Calculations on BiOF (No. 166) (P = 6 GPa) with DFT-HSE06 yield a volume per atom of 14.6 Å³/atom. In experiments on BiOF (P4/nmm) at ambient pressure, the volume is 14.57 Å³/atom (diffraction). With DFT-r2SCAN, we obtain for Ta2Cr2AlC3 (No. 194) a density of states within about 0.4 eV of the Fermi energy of 0.234 states/eV per atom, a degree of spin polarisation around EF of 1.29 % and a largest single-site spin moment (m_max) of 1.707 Bohr magnetons. Calculations on Mg2V2O7 (P-1) (-1.5% biaxial strain in the (001) plane) with r²SCAN+D3(BJ) (remark: doubtful) yield a CBM effective mass of 4.11 m0. With DFT-r2SCAN, we obtain for W3Pt (No. 223) (biaxial ε∥ = +1%, (001) plane) a volume per atom of 16.0 Å³/atom. Calculations on UFe2Si2 (I4/mmm) (+2.25% biaxial strain in the (001) plane, other dimensions held) with DFT-PBEsol yield a net magnetization of 0.15 μB per atom. Calculations on Ta3Ru3Pd2 (Pmmm) with DFT-r2SCAN yield a longest center-to-vertex distance in the Ta coordination polyhedron of 2.966 angstrom. With DFT-PBEsol, we obtain for Ta4Cr2C3 (P3m1) a K0 of 262 GPa. Calculations on NiTi2S4 (No. 12) (P = 2 GPa) with DFT-PBEsol yield an a-axis length of 12.41 angstrom, a cell length b of 3.324 angstrom, a c lattice constant of 5.726 angstrom, a density of 4.468 g cm⁻³, a mean NN distance of 2.328 angstrom and an avg. NN distance at the Ni site (6 neighbors) of 2.314 angstrom.